compound; space group; system; theory; remark; result; experiment
2H-Si0.5Ge0.5; -; -; LDA; -; ΔE (vs. R-3m phase) 18.70 meV/atom; -
hexagonal ordered W0.25Mo0.75N; P63mc; -; PBEsol; -; "N(E) within ~0.4 eV of EF 0.400 states/eV per atom; G_Hill 228.5 GPa; VRH-averaged elastic modulus E 569.8 GPa; C11 576.5 GPa; C12 232.0 GPa; C13 250.6 GPa"; -
hexagonal tantalum diboride; -; same cell size and shape as MoB2; PET-OMat-S (machine-learned potential); -; "C44 247.4 GPa; ν (Hill average) 0.243; isotropic aggregate VP 6.639 km/s; polycrystalline shear wave velocity 3.866 km/s; θD from the mean sound velocity 618.6 K"; unstrained TaB2 (P6/mmm): Debye temperature = 545 K
monoclinic ordered Sn0.2Ge0.8Se; Cm; -; PBEsol; -; formation energy per atom -0.3 eV/atom; -
tetragonal Fe3Pt2Mn; P4/mmm; -; PET-OMat-S (machine-learned potential); -; lowest Γ-point phonon frequency excluding acoustic modes (imaginary reported as negative) 81.14 1/cm; -
tetragonal PtAg; P4/mmm; -; PBE; -; "C33 190.0 GPa; C44 49.94 GPa"; -
MoSeTe; -; sheet, +1.5% biaxial strain in its plane; HSE06; -; theoretical Eg^dir 1.652 eV; -
tetragonal K2CuCl4; P4/mmm; -; PET-OMat-S+D3(BJ) (machine-learned potential); not the ground state; volume 28 Å^3/atom; -
β-gallium sesquioxide; -; (001)-plane biaxial strain: +1%; HSE06@PBE; -; theoretical Eg^dir 3.497 eV; unstrained Ga2O3 (β, C2/m): smallest direct gap = 4.9 eV (ARPES)
rhombohedral GeCSi6; R3; (0001)-plane biaxial strain: -1%; r²SCAN; -; "a-axis length 8.828 Å; cell parameter along the c axis 5.644 Å; D_calc 3.311 g/cm3; nearest-neighbor distance averaged over all atoms 2.123 Å; shortest C–neighbor distance in the first coordination shell 1.996 Å; largest C–ligand distance in the first coordination shell 2.098 Å"; -
orthorhombic ordered RbSrCl1.5I1.5; Pmmm; -; PET-OMat-S (machine-learned potential); -; lowest Γ-point phonon frequency excluding acoustic modes (imaginary reported as negative) -39.01 1/cm; -
trigonal ordered GaP0.5As0.5; P3m1; -; GFN1-xTB (tight binding); -; volume 23 Å^3/atom; -
cubic dicopper selenide (Cu2Se); Pn-3m; -; PBEsol+D3; -; volume 22 Å^3/atom; Cu2Se (F-43m): volume = 16.60 Å³/atom (diffraction)
monoclinic Ti2SiTe6; C2/m; +2% (001) biaxial strain, out-of-plane dimension fixed; rev-vdW-DF2; -; "N(E) within ~0.2 eV of EF 0.425 states/eV per atom; mean in-plane stress (negative in compression) 1.992 GPa"; -
aluminium (Al); -; -; PBEsol; -; volume 16 Å^3/atom; volume = 16.60 Å³/atom (diffraction)
RuNb3O8; Immm; -; MACE-MPA-0 (machine-learned potential); -; lowest Γ-point phonon frequency excluding acoustic modes (imaginary reported as negative) 77.49 1/cm; -
cubic scandium monosulphide (ScS); Fm-3m; same cell size and shape as LaS; WC; -; bulk elastic modulus 8 GPa; -
trigonal zirconium(IV) selenide (ZrSe2); P-3m1; -2% [1-100] uniaxial strain; HSE06; doubtful: the step to a band edge, which was taken from another method's bands, may not hold here; theoretical VBM–CBM gap 0.5 eV; unstrained ZrSe2 (1T, P-3m1): band gap = 1.2 eV
rhombohedral scandium orthoaluminate (ScAlO3); R-3c; -; r²SCAN; -; volume 9 Å^3/atom; ScAlO3 (Pnma): volume = 9.30 Å³/atom (283 K, diffraction)
CdHgZn3S5; R3m; +1.6% biaxial strain in the (0001) plane; WC; -; "mh* (harmonic average over directions) 0.343 m0; strain energy per atom 3.752 meV/atom; mean in-plane stress (negative in compression) 1.703 GPa"; -
monoclinic IrPt2Ni5Si8; Pm; -; r2SCAN+rVV10; -; volume 13 Å^3/atom; -
calcite calcium carbonate; R-3c; [1-100], [0001] shear strain component = +2.25%; PBE; -; theoretical Eg^dir 5.116 eV; -
cubic ordered Cd0.5Zn0.5Ga2O4; F-43m; +2.4% strain along the [110] axis, no transverse cell relaxation; PBEsol; doubtful; mh* (harmonic average over directions) 1.927 m0; -
SnSe2; -; sheet; PBEsol; -; theoretical VBM–CBM gap 0.7 eV; -